Q: What does optB88-vdW give for a Pd(Li) center (site 1 of 2) in Li₂NbO₆Os (R3, No. 146) (1-in-8 replacement)?
A: The density of states within about 0.4 eV of the Fermi level is 0.473 states/eV per atom.

In experiments on Lu (P63/mmc), the work function is 3.3 eV (experimental value quoted from Michaelson's 1977 compilation).
Q: What does GGA-PBE give for Lu (0001) (P6₃/mmc, No. 194) (13.4 Å thin film)?
A: The work function is 2.73 eV.

Task: estimate the GGA-PBEsol result for an In(Bi) center in AsBiNi₂ (P-6m2, No. 187) (1-in-8 replacement).
Answer: lattice constant a 3.788 Å, lattice constant c 5.228 Å, mean distance from the doped site to its 6 nearest neighbours 2.584 Å and change in volume per atom -0.994 %

Task: estimate the r²SCAN result for Al₂CoMn (110) (P4/mmm, No. 123) (5.9 Å thin film) (remark: doubtful: it includes the strain energy of another functional's geometry).
Answer: surface energy 2.02 J/m²

Task: estimate the PBE+D3(BJ) result for a 2D slab of ordered Sn₀.₅Ge₀.₅Se₂ (C2/m, No. 12) (1 ML).
Answer: electron affinity 5.48 eV

Q: What does GGA-PBE give for CoFe₃Ni₂Sn₆ (Cmmm, No. 65)?
A: The density is 8.186 g/cm³, the mean distance to the nearest neighbour is 2.634 Å, the lattice constant a is 5.266 Å, the lattice constant b is 9.259 Å, the lattice constant c is 8.788 Å and the mean distance from Co to its 10 nearest neighbours is 2.646 Å.

Task: estimate the GGA-PBEsol result for C₂HfTa (11-20) (R-3m, No. 166) (9.6 Å thin film).
Answer: mean distance to the nearest neighbour 2.164 Å, distance between the film's outermost nuclei 7.909 Å and shortest distance between two atoms 2.071 Å

Q: What does GGA-PBEsol give for a Fe(Rh) center in RhZr₂ (I4/mcm, No. 140) (1-in-8 replacement)?
A: The density of states within about 0.4 eV of the Fermi level is 1.254 states/eV per atom.